First-principles data

| compound | symmetry | system | method | remark | result | measured |
|---|---|---|---|---|---|---|
| hcp Ag | P63/mmc | started as hcp | MS2 | doubtful: it includes the strain energy of another functional's geometry | energy relative to the fcc structure 6.62 meV/atom | - |
| cubic BAs | - | under 5 GPa | DFT-PBE | - | volume 13 Å³/atom | BAs (F-43m) at ambient pressure: volume = 13.63 Å³/atom (diffraction) |